First-principles data

## Al3GaO16Sb4 in C2, no. 5
SevenNet-l3i5 (machine-learned potential) results
formation energy: -1.93 eV/atom

## SSe3TeZn5 in R3m, no. 160
GAM results
remark: doubtful: it includes the strain energy of another functional's geometry
formation energy: -0.48 eV/atom

## AuCu2Y4Zn in R-3m, no. 166
MS-PBEl results
remark: doubtful: it includes the strain energy of another functional's geometry
formation energy: -0.47 eV/atom

## Ga2LuNi2Sc3 in I4mm, no. 107
BEEF-vdW results
remark: doubtful: it includes the strain energy of another functional's geometry
formation energy: -0.54 eV/atom

## RbInP in C2/m
WC results
remark: doubtful: it includes the strain energy of another functional's geometry
formation energy: -0.38 eV/atom

## KN2Ta in I-42d, no. 122
r²SCAN results
formation energy: -1.11 eV/atom

## Ba3Mg6CuAg2In3 in Fmm2
BLYP results
remark: doubtful: it includes the strain energy of another functional's geometry
formation energy: -0.29 eV/atom

## Cu4GaO8Y3 in C2/m, no. 12
GGA-PBEsol results
formation energy: -2.10 eV/atom

## Ge5NaSi in Cmc21, no. 36
r²SCAN results
formation energy: 0.03 eV/atom

## L12 Pt3Sn in Pm-3m
r²SCAN+SOC results
formation energy: -0.35 eV/atom
lab value: formation enthalpy -200 kJ/mol, or -0.52 eV per atom (give or take 0.022, at 298 K, by direct calorimetry)

## Cu2GeS2Se in Cc, no. 9
TM results
remark: doubtful: it includes the strain energy of another functional's geometry
formation energy: -0.24 eV/atom

## Cl4Mo in C2/m, no. 12
rVV10 results
formation energy: -1.09 eV/atom
lab value: formation enthalpy -504.2 kJ/mol (monoclinic, 298 K)